Experiment gives MgTe (F-43m) a band gap of 3.5 eV (quoted in the Experimental column of Table 1).
Q: What does LDA give for B8 MgTe?
A: The calculated minimum vertical band gap is 2.023 eV.

Task: estimate the r2SCAN+rVV10 result for monoclinic ZnCu2SiS3Te [Cm].
Answer: calculated minimum vertical band gap 1.218 eV

Task: estimate the TASK result for tetragonal CdBaAsH [P4/nmm] (in the BaMgAsH lattice).
Answer: calculated minimum vertical band gap 1.589 eV

When MgSiO3 (enstatite, Pbca) at ambient pressure is measured, the band gap is 8.8 eV (300 K, normal-incidence specular reflectance).
Task: estimate the BLYP result for rhombohedral MgSiO3 [R32] (8 GPa).
Answer: calculated minimum vertical band gap 6.036 eV

Task: estimate the LDA result for monoclinic BiSb3Se4Te2 [Pm] (remark: doubtful: the gap is so narrow that the bands may be crossed or inverted).
Answer: calculated minimum vertical band gap 0.136 eV

Q: What does DD-RSH-CAM give for Ba2SrO3 [Cmcm] (at 4.5 GPa)?
A: The calculated minimum vertical band gap is 5.352 eV.

Task: estimate the LDA result for trigonal GaGeO3 [P-31m] (under uniaxial strain of -3.6% in the [11-20] direction).
Answer: calculated minimum vertical band gap 2.917 eV

Task: estimate the rVV10 result for ZrMo2O8 [P-3m1].
Answer: calculated minimum vertical band gap 3.131 eV

Task: estimate the HSE06 result for rhombohedral ordered AlAs0.8Sb0.2 [R3m].
Answer: calculated minimum vertical band gap 1.576 eV and direction-averaged hole mass mh (harmonic mean) 0.287 mₑ

Task: estimate the vdW-DF3-opt2 result for monoclinic ReBa2H7 [Cm] ((001) in-plane biaxial strain of +1.6%).
Answer: calculated minimum vertical band gap 1.572 eV

Q: What does r2SCAN+D3(BJ) give for ZrTe2S6 [C2/m]?
A: The calculated minimum vertical band gap is 1.186 eV.

Q: What does evGW0@r2SCAN give for MgIn2Se4 [I422]?
A: The calculated minimum vertical band gap is 0.882 eV.

Task: estimate the DSH+SOC result for Sr2AlNbO6 [I4/m] (+2.4% uniaxial strain along [110]).
Answer: calculated minimum vertical band gap 5.688 eV

Q: What does rSCAN give for Al3P2As [P3m1] (+2.25% biaxial strain in the (0001) plane)?
A: The calculated minimum vertical band gap is 2.566 eV.

Task: estimate the PBEsol result for HgAlAsSe [R3m].
Answer: calculated minimum vertical band gap 0.186 eV

Experiment gives SiC (3C, F-43m) a smallest direct gap of 6.0 eV (298 K).
Task: estimate the HSE06 result for 4H-SiC [P63mc].
Answer: calculated minimum vertical band gap 4.407 eV

Q: What does RS-DDH give for RbHS [Cmcm] (+1% biaxial strain in the (001) plane)?
A: The calculated minimum vertical band gap is 5.683 eV.

Task: estimate the PBEsol result for Cu4Hg2SiGeS8 [Pm] (+1% uniaxial strain along [100], other dimensions held).
Answer: calculated minimum vertical band gap 0.259 eV

Q: What does HSE06 give for ZnMoN2 [P63/mmc] (+0.75% biaxial strain in the (10-10) plane)?
A: The calculated minimum vertical band gap is 2.305 eV, the strain energy Es is 1.879 meV per atom and the average in-plane stress (σxx + σyy)/2 (tensile > 0) is 4.126 GPa.

Q: What does r²SCAN give for Y2VAsO8 [I-4m2]?
A: The calculated minimum vertical band gap is 3.837 eV.

Task: estimate the r²SCAN result for SrGaInS4 [P4/nbm].
Answer: calculated minimum vertical band gap 3.167 eV

Q: What does evGW@r2SCAN give for trigonal ordered Sc0.5Al0.5N [P3m1] (under uniaxial strain of -1.5% in the [11-20] direction)?
A: The calculated minimum vertical band gap is 5.093 eV.

Task: estimate the WC result for KNaCdS2 [I-4m2].
Answer: calculated minimum vertical band gap 1.414 eV

Q: What does r²SCAN give for orthorhombic CaHN [Pnma]?
A: The calculated minimum vertical band gap is 2.638 eV.

Q: What does PBEsol give for double perovskite TaAlSr2O6 [Fm-3m] (under uniaxial strain of -1.2% in the [001] direction)?
A: The calculated minimum vertical band gap is 3.530 eV.

Task: estimate the r²SCAN result for tetragonal ordered Ba0.25Ca0.75Se [P4/mmm] (8 GPa).
Answer: calculated minimum vertical band gap 2.009 eV

Task: estimate the M06-SX result for monoclinic Sr2ZnNBi [P21/m].
Answer: calculated minimum vertical band gap 0.753 eV

In experiments on TaSrNO2 (I4/mcm), the band gap is 2.1 eV.
Task: estimate the PBEsol result for tetragonal TaSrNO2 [P4mm].
Answer: calculated minimum vertical band gap 0.926 eV

Task: estimate the mBJ result for tetragonal ZnMg2O3 [I4/mmm].
Answer: calculated minimum vertical band gap 5.603 eV

Q: What does HISS+SOC give for MgZn4Se2Te3 [I-4m2] (-2.4% uniaxial strain along [001])?
A: The calculated minimum vertical band gap is 2.215 eV.

Q: What does HSE06 give for hexagonal ZnSrOTe [P63mc]?
A: The calculated minimum vertical band gap is 2.905 eV.

Q: What does evGW0@r2SCAN give for monoclinic Sn3ZrS6Se2 [C2/m]?
A: The calculated minimum vertical band gap is 1.327 eV.